Computed values

DFT-r2SCAN predicts that Heusler Co2MnSi (space group Fm-3m) has a lattice parameter along the a axis of 5.582 Å. Measurements on it find a = 5.645 Å (Heusler).
BEEF-vdW gives Li (space group Im-3m) a bulk modulus K of 16 GPa. Measurements on it find a bulk modulus of 11.6 GPa (300 K).
SCAN gives YCu2 (space group Imma) an atomic volume of 17.4 Å3/atom. Experiment gives it a volume of 18.07 Å³/atom (diffraction).
MS2 gives marcasite-type FeSe2 (space group Pnnm) an aggregate shear modulus of 100 GPa, a Young's modulus (isotropic average) of 234 GPa, an isotropic Poisson's ratio of 0.171, an elastic constant C$_{11}$ of 249 GPa, an elastic constant C$_{12}$ of 38.3 GPa and an elastic constant C$_{13}$ of 75.9 GPa.
HSEsol predicts that tetragonal ADA (monoammonium arsenate) has a formation energy of -0.99 eV/atom. As measured, it has a formation enthalpy of -1059.8 kJ/mol (single crystal, 298.15 K).
r²SCAN+rVV10 gives orthorhombic potassium cyanide (space group No. 59) a formation energy of -0.38 eV/atom. As measured, KCN (Fm-3m) has a formation enthalpy of -28.1 kcal/mol (298 K).
r²SCANh predicts that alpha-ZrSi (space group Pnma) has a formation energy of -1.01 eV/atom. When it is measured, the formation enthalpy is -37 kcal/mol (FeB type, 298 K).
r²SCAN+D3 predicts that alpha-K$_{2}$Hg$_{3}$Sn$_{2}$S$_{8}$ has a formation energy of -0.67 eV/atom.
PET-OMat (a learned potential that was trained on PBE), at its own relaxed structure and not DFT's predicts that AlB2-type scandium diboride (space group No. 191) has an atomic volume of 10.1 Å3/atom. As measured, ScB2 (P6/mmm) has a volume of 10.08 Å³/atom (diffraction).
RPBE gives olivine lithium iron(II) phosphate a static k value of 11.4.
DD-RSH-CAM with spin-orbit coupling predicts that CsCl-type caesium iodide (structure relaxed with r2SCAN+rVV10) has a calculated minimum direct band gap of 6.09 eV. When it is measured, the band gap is 6.4 eV (host lattice of activated phosphor).
optB86b-vdW gives TiRh3 (space group Pm-3m) a longitudinal velocity of sound of 6.36 km/s, a v$_{T}$ of 3.59 km/s and a T$_{D}$ of 489 K. When TiRh3 (Pm-3m) is measured, the Debye temperature is 526 K (calorimetric).